Computed values

| Crystal | Space group | System | experiment | Theory | Remark | Result |
|---|---|---|---|---|---|---|
| CdTe | P63/mmc | - | CdTe (F-43m): volume = 34.01 Å³/atom (diffraction) | MACE-MPA-0 (machine-learned potential) | - | atomic volume 29 Å^3/atom |
| Sr2HgO2Br2 | C2/m | - | - | GGA-PBEsol | - | lowest optical-branch frequency at the BZ center (negative for an imaginary mode) 55.50 cm⁻¹; mean high-frequency relative permittivity 4.028; mean long-wavelength refractive index 2.007 |
| rhombohedral CaPt3SrZn | R3m, rhombohedral | P = 5 GPa | - | AM05 | - | N(E) within ~0.2 eV of EF 0.272 states/eV per atom |
| 1T-platinum disulfide | - | shear strain of +1.12% between the [1-100] and [0001] directions | - | DFT-LDA | doubtful: it relaxed to a cell whose proportions differ from the given one's by over 8% | lowest optical-branch frequency at the BZ center (negative for an imaginary mode) 296.5 cm⁻¹ |